First-principles data

We ran PBE on As1 Pt1 Sr1 (space group P6_3/mmc) (remark: without LO-TO splitting) and found that its ω_max(Γ) is 207 cm^-1.
When ordered Zr0.5Ti0.5O2 (space group Cmmm) is calculated with rigid-ion Morse (force field) (remark: without LO-TO splitting), the ω_max(Γ) is 910 cm^-1. In the lab, Zr0.5Ti0.5O2 (alloy, Pbcn) shows a highest zone-centre phonon of 799 cm⁻¹ (Raman spectroscopy).
When Sn3P4 (space group P63/m) is calculated with PBEsol (remark: without LO-TO splitting), the ω_max(Γ) is 373 cm^-1.
We ran PBE+D3(BJ) on SnPt2S6 (space group P-31m) (+2% biaxial strain in the (0001) plane, other dimensions held) (remark: without LO-TO splitting) and found that its ω_max(Γ) is 322 cm^-1.
When ordered W0.5Mo0.5O3 (space group P6/mmm) is calculated with PET-OMat-S (machine-learned potential) (remark: without LO-TO splitting), the ω_max(Γ) is 978 cm^-1.
We ran PBE on ordered Ga0.75Al0.25P0.75Sb0.25 (space group Amm2) (remark: without LO-TO splitting) and found that its ω_max(Γ) is 428 cm^-1.
We ran PET-OMat-S+D3(BJ) (machine-learned potential) on O3 Ti1 Zn1 (space group Pna2_1) (+3% biaxial strain in the (001) plane, other dimensions held) (remark: without LO-TO splitting) and found that its ω_max(Γ) is 751 cm^-1.
We ran PET-OMat-S (machine-learned potential) on Ni5 S8 (space group C2/m) (remark: without LO-TO splitting) and found that its ω_max(Γ) is 359 cm^-1.
We ran PET-MAD-S 1.6 (machine-learned potential) on ordered Sn0.25Si0.25Ge0.5 (space group Pmm2) (remark: without LO-TO splitting) and found that its ω_max(Γ) is 358 cm^-1.
We ran PET-OMat-S (machine-learned potential) on Ge5 Nb2 Ta2 W1 (space group R-3m) (remark: without LO-TO splitting) and found that its ω_max(Γ) is 248 cm^-1.
When Co4 Ga1 Mn2 Pb1 (space group R-3m) is calculated with MACE-MPA-0 (machine-learned potential) (remark: without LO-TO splitting), the ω_max(Γ) is 241 cm^-1.
We ran MEAM (force field) on Cu2 Ni1 (space group I4/mmm) (+1.6% biaxial strain in the (001) plane) (remark: without LO-TO splitting) and found that its ω_max(Γ) is 240 cm^-1.